Simulation summary

BaSr3AsGe3 [Pmm2] by GGA-PBEsol (remark: without LO-TO splitting) → top optical phonon 188 cm⁻¹
AgHg2AlTe4 [I-42m], under 1.5 GPa pressure by GGA-PBEsol → calculated band gap 0.22 eV
Ga2Ge2O7 [Fd-3m] by MACE-MPA-0 (machine-learned potential) → shear modulus (Hill average) 45.41 GPa, Young's modulus (Hill average) 125.6 GPa, elastic constant C11 391.8 GPa, elastic constant C12 71.42 GPa, elastic constant C44 12.24 GPa, highest zone-centre vibration of the computed cell 813.9 cm⁻¹
titanium(IV) selenide (TiSe2) [R3m] by r2SCAN+rVV10 → volume 22.3 Å³ per atom [experimental value: TiSe2 (P-3m1): volume = 21.60 Å³/atom (diffraction)]
Hg2Zn3S2Te3 [R3m], biaxially strained by -0.5% in the (10-10) plane by r2SCAN+rVV10 → energy relative to the unstrained cell 0.336 meV/atom, mean in-plane stress, positive in tension -0.413 GPa
NaIrF6 [R-3], +3% strain along the [1-100] axis, no transverse cell relaxation by r²SCAN → uniaxial stress, positive in tension 0.314 GPa
RbLiZnO2 [I-4m2] by HSE → calculated band gap 3.91 eV
KMg2GaO4 [I-42m] by r²SCAN → volume 13.0 Å³ per atom
TaIr2Cu [I4/mmm] by r2SCAN+SOC → volume 14.4 Å³ per atom
Ba2Ag5BiSe5S [Cm] by DD-RSH-CAM+SOC → calculated smallest direct gap 1.532 eV
MnPtNi2 [I-4m2] by r²SCAN → net moment 1.39 μB per atom
ZrGaAl2 [Fmmm] by vdW-DF2 → density of states within about 0.4 eV of the Fermi level 0.343 states/eV per atom
HfZrN [Pmn21] by SOGGA → energy of formation -1.42 eV per atom
Ca3Ag2 [P-3m1] by PET-MAD-S 1.6 (machine-learned potential) (remark: without LO-TO splitting) → top optical phonon 181 cm⁻¹
CdSe [R3m], -1% uniaxial strain along [1-100] by r²SCAN → energy relative to the unstrained cell 0.377 meV/atom, uniaxial stress, positive in tension -0.414 GPa
TaFeNiAl [F-43m], at the lattice parameters of TaFeIrAl by GGA-PBEsol → lowest optical phonon at the zone centre (negative if imaginary) 157.8 cm⁻¹
Cu2ZnBr4 [P-42m], under 1.5 GPa pressure by PBEsol+D3(BJ)-ATM → volume 22.3 Å³ per atom
YRuIr [Imma], biaxially strained by +3% in the (001) plane, cell otherwise fixed by GGA-PBEsol (remark: without LO-TO splitting) → top optical phonon 205 cm⁻¹
CaLiScIn [F-43m] by BEEF-vdW (remark: without LO-TO splitting) → top optical phonon 199 cm⁻¹
BaAgSi3 [I4mm] by GGA-PBEsol → elastic constant C33 119.2 GPa, elastic constant C44 61.82 GPa, Drude plasma energy (mean over directions) 4.988 eV, Drude plasma energy (in the basal plane) 5.857 eV, Drude plasma energy (along c) 2.453 eV, resistivity times mean free path, ρλ (mean over directions) 19.22 10⁻¹⁶ Ω m²
Hf3VPt4 [I4mm] by PET-OMAD-S (machine-learned potential) → shear modulus (Hill average) 67.14 GPa, Young's modulus (Hill average) 177.6 GPa, highest zone-centre vibration of the computed cell 218.6 cm⁻¹, Poisson's ratio (Hill average) 0.323, longitudinal speed of sound in a polycrystal 3.928 km/s, transverse speed of sound in a polycrystal 2.009 km/s
CuSn4 [Ccce], ε_[010] = +2%, uniaxial by HISS → calculated band gap 0.00 eV
Ca3Pd2 [Immm] by HISS (remark: doubtful: it relaxed to a cell whose proportions differ from the given one's by over 8%) → volume 27.0 Å³ per atom
CsScTe2 [P63/mmc] by AK13 → hole mass (harmonic mean over directions) 0.525 m_e